| formula | space group | system | functional | remark | result | lab value |
|---|---|---|---|---|---|---|
| delafossite cuprous aluminate | R3̄m | - | optB88-vdW | - | minimum optical phonon frequency ω_min at the Γ point (imaginary modes negative) 158.5 cm-1 | - |
| Li3AlAs2Mo2O14 | P-1 | -1.2% uniaxial strain along [001] | GGA-PBE | - | lattice parameter along the a axis 5.261 Å; cell length b 5.499 Å; length of lattice vector c 9.474 Å; crystallographic density D_x 4.020 g/cm3; mean NN distance 1.800 Å; shortest Li–neighbor distance in the first coordination shell 2.056 Å | Li3AlAs2Mo2O14 (P-1): a = 5.213, b = 5.426, c = 9.474 Å (single crystal, 298 K, single-crystal X-ray diffraction, on the paper's own axes) |
| Ru₄HgPb | P6̄m2 | - | GGA-PBEsol | - | lattice parameter along the a axis 4.570 Å; length of lattice vector c 5.366 Å; crystallographic density D_x 13.89 g/cm3; mean NN distance 2.582 Å | - |
| Bi₂Te₂Se | - | 2D sheet, biaxially strained in plane by +1.5% | r²SCAN | - | electron affinity (EA) 4.80 eV | - |
| ordered In₀.₅GaAl₀.₅Se₃ | R3 | (0001)-plane biaxial strain: -0.8% | GGA-PBEsol | - | lattice parameter along the a axis 6.508 Å; length of lattice vector c 17.82 Å; crystallographic density D_x 5.756 g/cm3; mean NN distance 2.528 Å; shortest Se–neighbor distance in the first coordination shell 2.507 Å; maximum first-shell bond length around selenium 2.838 Å | - |
| Pt₃Ge₃BC | Amm2 | - | TPSS | doubtful | DOS within ~0.2 eV of E_F 0.361 states/eV per atom | - |
| Cd₂HgS₂Se | P3m1 | - | Stillinger-Weber (force field) | - | atomic volume 25.8 Å³/atom | - |
| PdPt₂ | P3̄m1 | - | PET-OMat-S (machine-learned potential) | - | enthalpy of formation -0.03 eV/atom | - |
| ordered Ge₀.₇₅Si₀.₂₅ | P6₃mc | [0001], [11̄00] shear strain component = +3% | GW (G0W0 from PBE) | doubtful: the step to a band edge, which was taken from another method's bands, may not hold here | computed band-gap energy 0.45 eV | - |
| 19H-silicon carbide | - | uniaxial strain ∥ [0001]: +4.5% | GGA-PBEsol | - | average lateral strain -0.334 % | - |
| Hf₃S₄Se₂ | Cm | (010)-plane biaxial strain: -1% | SevenNet-0+D3(BJ) (machine-learned potential) | - | energy relative to the unstrained structure 1.320 meV atom⁻¹; mean in-plane stress σ_∥ (positive = tensile) -0.988 GPa | - |
| K₆Si₂O₇ | P2₁/c | (100)-plane biaxial strain: +1.5% | r²SCAN | - | atomic volume 17.3 Å³/atom | unstrained K6Si2O7 (P21/c): volume 17.05 Å³/atom (diffraction) |
| ordered W₀.₅Mo₀.₅O₃ | P4/nmm | - | SevenNet-l3i5 (machine-learned potential) | - | atomic volume 14.6 Å³/atom | - |
| ordered LiTa₀.₅Nb₀.₅O₃ | C2 | (100)-plane biaxial strain: +0.5% | GGA-PBEsol | - | maximum first-shell bond length around tantalum 2.035 Å; ε_⊥ (normal to the (100) plane) -0.036 % | - |
| ordered MoS₀.₅Se₁.₅ | Imm2 | (010)-plane biaxial strain: +2%, cell clamped out of plane | GFN1-xTB (tight binding) | doubtful: it relaxed to a cell whose proportions differ from the given one's by over 8% | hole conductivity effective mass (directional harmonic mean) 1.317 m_0; energy relative to the unstrained structure 7.701 meV atom⁻¹; mean in-plane stress σ_∥ (positive = tensile) 3.041 GPa | - |
| HfTi3O8 | C2/m | +2% biaxial strain in the (100) plane | GGA-PBE | - | conduction-band effective mass 0.93 m_0 | - |
| ordered W₀.₅Mo₀.₅S₀.₇₅Te₁.₂₅ | Pm | - | r2SCAN+D3(BJ) | - | computed band-gap energy 0.75 eV | - |
| CrTiN₂ | P6₃/mmc | - | MACE-MPA-0 (machine-learned potential) | - | bulk modulus 224 GPa | - |
| NaCr₃Fe₂O₈ | R3̄m | - | PBE+U | - | enthalpy of formation -2.06 eV/atom | - |
| magnesium tin nitride | R3m | - | r²SCAN | - | atomic volume 14.1 Å³/atom | - |
| potassium hexafluorohafnate | C2/c | (001)-plane biaxial strain: -1% | GGA-PBEsol | - | maximum first-shell bond length around hafnium 2.179 Å; ε_⊥ (normal to the (001) plane) 0.703 % | - |
| Co₆Ge₂Si | P6̄ | - | r²SCAN | - | magnetization M 0.79 Bohr magnetons per atom | - |
| Ru4IrCu3Al6 | Amm2 | - | rev-vdW-DF2 | - | DOS within ~0.4 eV of E_F 0.496 states/eV per atom | - |
| NbWS₂Se₂ | - | 2D sheet, biaxially strained in plane by +1.5% | LDA | - | WF 5.95 eV | - |